First-principles data

crystal	symmetry	system	experimental value	theory	result
CdAgNaSe2	P3m1, No. 156	(11-20) facet, 4.3 Å thin film	-	DFT (PBEsol)	average distance from each atom to its closest neighbor 2.592 Å; film thickness (nucleus to nucleus) 3.201 Å; shortest interatomic distance d_min 2.485 Å
Co2Zr3Mg	P4/mmm, No. 123	-	-	DFT (LDA)	theoretical energy band gap 0.0 eV
Hf2S	P-3m1	(11-20) surface, 5.1 Å film	-	DFT (r2SCAN)	work function φ 3.5 eV
Pt4La3Ge2	C2/m, No. 12	neutral Ge interstitial (Ge_i), 27-atom cell, μi = μi(pure element)	-	PET-OMAD-S (machine-learned potential)	energy of formation 0.7 eV
Y4K8Sb4Se15I	Cm, No. 8	-	-	DFT (PBEsol)	theoretical width of the largest electronic gap close to EF 1.353 eV; theoretical energy gap between occupied and unoccupied states 0.000 eV
MoPd2Au2	P-3m1	(10-10) surface, 9.7 Å film	-	DFT (r2SCAN)	N(E) within ~0.2 eV of EF 0.621 states/eV per atom
PbPt5Si	P4/mmm, No. 123	-	-	DFT (r2SCAN)	lattice constant a 3.995 Å; lattice constant c 7.214 Å
cubic Ca3PCl3	-	-	volume 26.22 Å³/atom (diffraction)	DFT (LDA)	volume per atom 24 Å3/atom